DFT results

BaMoSe3 [Pm-3m, #221]
functional: WC
V/N: 24.8 Å³/atom

In4N2AsSb [P-4m2, #115], +1.5% axial strain in the [100] direction
functional: r²SCAN
V/N: 22.7 Å³/atom

LiGeBiSe3 [P3m1, #156], 33% unlike-species pairs, P3m1 ordering
functional: GGA-PBEsol
V/N: 23.0 Å³/atom

NbRu2Al6 [Fmmm]
functional: r²SCAN
remark: doubtful
V/N: 14.7 Å³/atom

SiTe [P63mc]
functional: BEEF-vdW
V/N: 33.2 Å³/atom

Fe4Pd3Ni [I4/mmm], -0.8% biaxial strain in the (001) plane
functional: GGA-PBEsol
V/N: 12.5 Å³/atom

Ni3PdPt4Pb4 [I4mm, #107], +1.5% equibiaxial strain in (100)
functional: r²SCAN
V/N: 17.9 Å³/atom

Na3PuO4 [Fmmm, #69]
functional: PBE0
V/N: 13.2 Å³/atom
observed: volume 13.32 Å³/atom (298 K, diffraction)

HgZn3Se4 [P-4m2, #115]
functional: BLYP
V/N: 26.0 Å³/atom

Zn4TaNbO9 [P3c1, #158]
functional: r²SCAN
V/N: 11.0 Å³/atom

Sc2MoS [R-3m, #166]
functional: DFT-LDA
V/N: 17.3 Å³/atom

ZrTiCo2 [Fm-3m, #225], -2.4% equibiaxial strain in (111)
functional: EAM (force field)
V/N: 14.6 Å³/atom

Pd3Pt3Ge8 [Pm], Pm order with 75% unlike pairs
functional: GGA-PBEsol
V/N: 17.3 Å³/atom

C12H9NOS2 [P21/c, #14], under 2 GPa pressure
functional: r2SCAN+D3(BJ)
V/N: 9.6 Å³/atom
observed: C12H9NOS2 (P21/c) at ambient pressure: volume 11.04 Å³/atom (100 K, diffraction)

Na3CrH6 [C2/m, #12]
functional: HSE
V/N: 11.3 Å³/atom

VRe [R-3m, #166]
functional: SOGGA
V/N: 14.0 Å³/atom

germania (GeO2) [I4/m, #87]
functional: rigid-ion Morse (force field)
V/N: 11.6 Å³/atom
observed: GeO2 (P42/mnm): volume 9.21 Å³/atom (diffraction)

SbCl5 [P21/c]
functional: r2SCAN+D3(BJ)
V/N: 27.4 Å³/atom
observed: volume 27.27 Å³/atom (diffraction)

La2Rh3Cd [R-3m]
functional: HSE
V/N: 20.2 Å³/atom

tungsten (W) [Pm-3n, #223]
functional: vdW-DF3-opt1
V/N: 16.0 Å³/atom
observed: volume 16.42 Å³/atom (diffraction)

Mg2AgF5 [Cmcm, #63], +1% equibiaxial strain in (001)
functional: r²SCAN
V/N: 12.5 Å³/atom

WNb [Cmm2, #35]
functional: GGA-PBEsol
V/N: 16.5 Å³/atom

WMo2Se4Te2 [P3m1], +2.4% uniaxial strain along [11-20]
functional: r2SCAN+D3(BJ)
V/N: 23.0 Å³/atom

rhombohedral bismuth ferrite
functional: r²SCAN
V/N: 12.4 Å³/atom
observed: volume 12.36 Å³/atom (296 K, diffraction)